First-principles data

## Mg5CdTe2SSe3 (space group Pmm2)
PBEsol results
average volume per atom: 22.0 Å³/atom

## Ca2CdNSb (space group P4/mmm)
HSE06 results
average volume per atom: 21.5 Å³/atom

## ScGaZnO4 (space group R3m), +0.75% biaxial strain in the (0001) plane
PBEsol results
average volume per atom: 11.3 Å³/atom

## HfSiO4 (hafnium silicate) (space group P-421m)
r2SCAN results
average volume per atom: 10.1 Å³/atom
experiment: HfSiO4 (I41/amd): volume 10.73 Å³/atom (diffraction)

## V5Cu (space group Cmmm)
r²SCAN+SOC results
average volume per atom: 13.0 Å³/atom

## NaIrSe2 (space group R-3m)
PBEsol results
average volume per atom: 20.3 Å³/atom

## SnSi3Ge4 (space group P3m1), at 1.5 GPa
PBEsol results
average volume per atom: 22.5 Å³/atom

## AlBiO2 (space group C2/m)
r2SCAN results
average volume per atom: 13.6 Å³/atom

## L12 Pd3Sn, +2.4% biaxial strain in the (001) plane
r2SCAN results
average volume per atom: 16.3 Å³/atom
experiment: unstrained Pd3Sn (Pm-3m): volume 15.71 Å³/atom (diffraction)

## Al5P2As2Sb (space group R3m)
GFN1-xTB (tight binding) results
average volume per atom: 22.1 Å³/atom

## Na2GeN2 (space group I4/mmm)
LDA results
average volume per atom: 15.4 Å³/atom

## SrNiP (space group P-6m2)
PBEsol results
average volume per atom: 19.3 Å³/atom

## C5H3ClN2O2 (space group P1), at 2 GPa
HSE06+D3(BJ) results
average volume per atom: 10.3 Å³/atom
experiment: C5H3ClN2O2 (P1) at ambient pressure: volume 11.50 Å³/atom (100 K, diffraction)

## NbAg4 (space group I4/m), -3% biaxial strain in the (001) plane
PBEsol results
average volume per atom: 16.4 Å³/atom

## Ta3Au2 (space group I4/mmm)
HSE12 results
average volume per atom: 17.5 Å³/atom

## LaAgO (space group P4/nmm)
HISS results
average volume per atom: 21.8 Å³/atom